Simulation summary

- Lu4AuTa11O36 in P-1: r2SCAN elastic shear modulus 89 GPa, E 224 GPa
- HfTa2Co2CuInSn2 in Imm2: TASK computed direct–fundamental bandgap difference (TASK) 0.06 eV
- cinnabar-type HgSe: r2SCAN computed band gap E_g 1.34 eV [lab value: HgSe (F-43m): band gap = 0.0 eV (zero-gap material)]
- NaW4Si9P15 in P-3m1: r²SCAN+rVV10 incompressibility 47 GPa
- Cs11La13N2Se3S20 in P1: r2SCAN volumetric mass density 4.46 g/cm3, energy relative to the most stable decomposition products 28 meV per atom, cohesive energy E_c 4.85 eV/atom
- CsCo20Ge6 in P-3m1: r2SCAN magnetic moment 1.27 μB per atom
- Sr12Ti10GeSiO36 in P2/m: r2SCAN formation energy from the elements -3.34 eV/atom
- Na2Pd6SiH in Fm-3m: r2SCAN atomic volume 15.4 A^3/atom
- Li2SrBr4 in P-1: r2SCAN elastic shear modulus 7 GPa, E 19 GPa
- Sc2ZrC2Bi2 in R-3m: r²SCAN+D4 barrier height for layer gliding 0.62 meV/Å², energy barrier for interlayer sliding at the more resistant gap if two exist 0.62 meV/Å²
- HfZrAgH3(103) in P4/nmm: r2SCAN electron work function 4.07 eV
- Ta8Hg2Zn2C7 in P-3m1: r2SCAN energy relative to the most stable decomposition products 43 meV per atom, total density of states (TDOS) at E_F 0.27 per eV per atom
- ZrTcN3 in Cmcm: r2SCAN elastic shear modulus 134 GPa, E 345 GPa
- Pr2PdSnO7 in Imma, neutral oxygen-site vacancy: r2SCAN (remark: 4f moments left out) vacancy-induced change in total magnetic moment 0.00 Bohr magnetons
- NaLiSr4BiAsTe2 in Pmmn: r²SCAN+rVV10 formation energy from the elements -1.40 eV/atom
- cubic ZrO: r2SCAN magnetic moment 0.00 μB per atom
- Sc2O3 in Pbcn: r2SCAN elastic shear modulus 94 GPa, E 242 GPa [lab value: Sc2O3 (Ia-3): shear modulus = 90.5 GPa (on a polycrystal), Young's modulus = 241.24 GPa (ceramic, transparent, low porosity)]
- NiGa2 in Fm-3m: r2SCAN incompressibility 123 GPa
- BaPbSnTeSe2 in P3m1: r²SCAN+rVV10 computed minimum direct band gap 1.23 eV
- Ca8Ga12O25(O2) in Cmm2, (311) surface plane: r2SCAN (remark: may be polar) surface energy per unit area 1.41 J m⁻²
- NaHfO(AsO4) in Pna21, (011) surface plane: r2SCAN (remark: perhaps lowered by a distortion) surface energy per unit area 0.94 J m⁻²
- Fe2O2(TeO3) in P-1, (001) surface: r²SCAN+U surface energy per unit area 0.18 J m⁻²
- NbZnGa2(101) in I4/mmm, sites: 2: the study of adsorption in the RPA (on RPBE's orbitals and structures) RPA energy of atop CO relative to its most stable non-atop site -0.19 eV
- Zr2TaC2N(01-13) in P-3m1: r2SCAN electron work function 3.28 eV
- Li3CdSbO5 in P-1, interstitial hydrogen atom: the study of a defect in DD-RSH-CAM (with r²SCAN's lattice and size correction) ΔE_form(H_i, q = +1, E_F = E_VBM) from DD-RSH-CAM with a H2(g) reservoir -3.43 eV
- NaNbF6(0001) in R-3: band alignment in G0W0 (on r²SCAN's bands) G0W0 ionization potential 13.37 eV, E_vac − E_CBM (G0W0, most stable face) 3.23 eV
- Li7Ba6Cu3MgGe4Si2S24 in P1: HSE06 computed band gap E_g 2.95 eV
- Ti3Mo2GeC4(0001) in P63/mmc: PBEsol electron work function 4.94 eV
- Cu5Ga2Al3O10 in C2/m: r2SCAN atomic volume 10.3 A^3/atom
- NaBi4S7 in P-3m1: r²SCAN+rVV10 elastic shear modulus 16 GPa, E 43 GPa
- Ag2HfSi3O9 in P63/m: HSE06 computed minimum direct band gap 4.31 eV, computed E_g^SOC 4.16 eV, volumetric mass density 5.27 g/cm3, energy relative to the most stable decomposition products 29 meV per atom
- hexagonal La2O2S: HSE06 computed minimum direct band gap 4.45 eV